First-principles data

With DFT (PBEsol), we obtain for Fe2Co5Ni (P4/mmm) an average DOS within approximately ±0.2 eV of the Fermi level of 1.112 states/eV per atom, a spin polarization P close to the Fermi level of -61.58 % and a maximum local spin moment of 2.351 Bohr magnetons.
Calculations on HfWN (Cm) with SCAN (remark: doubtful: it includes the strain energy of another functional's geometry) yield an E_f of -0.84 eV/atom.
Calculations on W3MoS8 (Pmm2) (-2.4% biaxial strain in the (010) plane) with PBE+D3(BJ) yield a mean atomic volume of 16.7 A^3/atom.
Calculations on KLaTi2O6 (Pmm2) with DFT (PBE) yield a crystal density of 4.975 g/cc, a mean nearest-neighbor separation of 2.066 Å, an a-axis lattice constant of 3.926 Å, a cell parameter along the b axis of 7.856 Å, a c of 4.001 Å and an average distance from the Ti site to its 6 nearest neighbors of 1.987 Å.
With DFT (PBEsol), we obtain for TiNbGe2Si2 (F222) (-1% [010] uniaxial strain) a d_max from Ge to its first coordination shell of 2.840 Å and a ⟨ε⊥⟩ of 0.095 %.
Calculations on Sr3HfTi2O9 (P4/mmm) (-1.6% (110) biaxial strain) with r2SCAN meta-GGA yield a theoretical minimum direct band gap of 2.550 eV.
Calculations on a 2D sheet of MgSnS2 (uniaxial strain εxx = +1%, x ∥ shortest lattice vector) with DFT-LDA (remark: doubtful) yield a VBM depth below vacuum of 6.16 eV.
With Stillinger-Weber (force field), we obtain for wurtzite cadmium telluride (optimized starting from the Cmc2_1 phase) a mean atomic volume of 34.4 A^3/atom. When CdTe (F-43m) is measured, the volume is 34.01 Å³/atom (diffraction).
Calculations on CsFeBr4 (P4/mmm) with LDA+U yield a maximum local spin moment of 3.823 Bohr magnetons.
Calculations on Si2GeC (P6_3mc) with DFT-LDA yield a DOS at EF of 0.207 states/eV per atom.
Calculations on Ti3MoAl8 (Imm2) with EAM (force field) yield a Voigt–Reuss–Hill shear modulus of 20.96 GPa, a Hill Young's modulus EH of 55.88 GPa, a ν_VRH of 0.333, a longitudinal wave velocity of the polycrystalline aggregate of 4.764 km/s, a polycrystalline transverse sound velocity of 2.385 km/s and a Debye temperature from elastic wave velocities of 309.1 K.
Calculations on double perovskite Ba2CaTeO6 (under 3 GPa pressure) with DFT (PBE) yield a CBM effective mass of 0.48 m0.
With PBE+D3(BJ), we obtain for Pt4Se5Te3 (P3m1) (+1% uniaxial strain along [1-100]) a mean atomic volume of 21.4 A^3/atom.
With DFT (PBEsol), we obtain for MgHfSi2O7 (C2) (-1.2% (010) biaxial strain) a CBM effective mass of 0.70 m0.
With r2SCAN meta-GGA, we obtain for CuAu-I ordered InGaAs2 a softest optical mode frequency at q = 0 (negative if unstable) of 64.50 cm^-1.
With DFT (PBEsol), we obtain for ZrTiSi4 (F222) (+1% [001] uniaxial strain) a d_max from Ti to its first coordination shell of 2.881 Å and a ⟨ε⊥⟩ of -0.141 %.
With MACE-MPA-0 (machine-learned potential), we obtain for HfZr2NbN4 (R3m) (+1.5% strain along [0001], no Poisson relaxation) a strain energy Es of 3.152 meV atom⁻¹ and a uniaxial stress (tension positive) of 5.624 GPa.
With HSE06@PBE, we obtain for a 2D sheet of GeP (germanium phosphide) a theoretical bandgap of 2.30 eV.
With PBE+U, we obtain for KNiVF6 (Imma) an a-axis lattice constant of 7.244 Å, a cell parameter along the b axis of 7.515 Å and a c of 10.41 Å.
Calculations on Ba3SrZr2Sn2O12 (I4mm) with DFT (PBEsol) yield a theoretical minimum direct band gap of 2.464 eV.
With PET-OMat-S (machine-learned potential), we obtain for KNaH2S2 (Pm) (-1% biaxial strain in the (001) plane) a mean atomic volume of 21.3 A^3/atom.
Calculations on rock-salt lead selenide (biaxially strained by +1% in the (111) plane, cell otherwise fixed) with GFN1-xTB (tight binding) yield a strain energy Es of 3.310 meV atom⁻¹ and an average in-plane stress (σxx + σyy)/2 (tensile > 0) of 2.003 GPa.
With revTPSS, we obtain for NbW2C2N (P3m1) an average DOS within approximately ±0.2 eV of the Fermi level of 0.202 states/eV per atom.
Calculations on Cu3Au-type PdCu3 with CHGNet 0.3.0 (machine-learned potential) yield a mean atomic volume of 12.8 A^3/atom. Experiment gives it a volume of 12.56 Å³/atom (diffraction).